Computed values

crystal	symmetry	case	experimental value	method	remark	result
Na2LiN3O6	Imm2	-	-	GGA-PBE	-	mean distance from Li to its 7 nearest neighbours 2.400 Å
antifluorite K2Se	Fm-3m	(111) facet, 4.3 Å thin film	-	HSE06@PBE	-	electron affinity 1.20 eV
GaAs	-	(110) facet, 8.2 Å thin film	ionisation energy 5.47 eV ((110) face)	MS2	-	ionization potential 5.17 eV
hcp Cu	-	(0001) facet, 12.3 Å thin film	-	GGA-PBEsol	-	density of states within about 0.2 eV of the Fermi level 0.343 states/eV per atom
Zr2SnPtS8	C2/m	2D slab, 2-layer	-	PBE+D3(BJ)	-	hole mass (harmonic mean over directions) 1.504 m_e
α-Sn	-	neutral single vacancy, 32-atom simulation cell, with respect to the elemental phases	Sn (β, I41/amd): vacancy formation energy 0.51 eV	GGA-PBE	-	defect formation energy 1.93 eV
Ti3Ta2Si3	Ama2	-	-	PET-OMAD-S (machine-learned potential)	-	energy of formation -0.74 eV per atom
CaLi2	I4/mmm	(100) facet, 5.7 Å thin film	-	GGA-PBEsol	-	surface energy 0.55 J/m²
Pb8SeS3Te4	I4/mmm	-	-	PET-MAD-S 1.6 (machine-learned potential)	doubtful: the cell and its end members may not have kept one structure	energy of mixing from Pb2SeTe and Pb2STe in the P4/mmm structure -0.133 meV/atom
S	P3221	Sb substituting for S, 1 in 27	-	PBE+D3(BJ)	-	net spin moment of the cell 1 μB; largest spin moment on one atom 0.712 μB
face-centered cubic Co	-	(111) facet, 10.2 Å thin film	-	revPBE	-	net moment 1.73 μB per atom
Fe2Ni3	-	(100)-cut slab, film thickness ~7 Å, {211}-oriented with respect to the parent cubic axes	-	GGA-PBE	-	net moment 1.49 μB per atom
Na3Ag2F5	Immm	oxygen atom occupying a fluorine lattice site (site 1 of 3), 20% O doping	-	GGA-PBE	doubtful	net spin moment of the cell 0.388 μB; largest spin moment on one atom 0.231 μB
ZrTaN2	C2/m	-	-	GGA-PBEsol	-	energy of formation -1.59 eV per atom
NiZn	-	(110) film, about 8 Å thick, with Pt for the outermost Zn	-	GGA-PBE	doubtful	density of states within about 0.2 eV of the Fermi level 1.185 states/eV per atom; spin polarisation near the Fermi level -31.11 %
TaV2Mn3Sn2	Amm2	-	-	GGA-PBE	-	net moment 0.57 μB per atom
FeCoPd	I4mm	(100) surface, 4.3 Å film	-	GGA-PBE	-	net moment 1.79 μB per atom
wurtzite GaP	P63mc	(11-20) surface, 7.8 Å film	GaP (P63mc): band gap 2.19 eV (nanostructure, film, 10 K, photoluminescence excitation)	HSE06@PBE	-	calculated band gap 2.43 eV
monoclinic GaTe	C2/m	2D slab, 2-layer	-	PBE+D3(BJ)	-	mean distance to the nearest neighbour 2.560 Å; height between the outermost atoms 12.84 Å; mean spacing of the layers 7.356 Å
GeSiO4	P21/c	(001) surface, 9.4 Å film	-	vdW-DF-cx	-	electron affinity 4.61 eV
AlB2N3	Cc	(010) facet, 4.0 Å thin film	-	HSE06@PBE	-	calculated smallest direct gap 3.911 eV
GdPt3	Pm-3m	(111) facet, 4.7 Å thin film	-	GGA-PBEsol	-	net moment 1.76 μB per atom
defect chalcopyrite ZnGa2Te4	-	lead atom occupying a gallium lattice site (site 1 of 2), on 1 of 10 sublattice sites	-	LAK	doubtful: it includes the strain energy of another functional's geometry	substitution energy 1.16 eV
TiNbO4	I-4m2	-	-	PET-OMat-S (machine-learned potential)	-	volume 12.9 Å³ per atom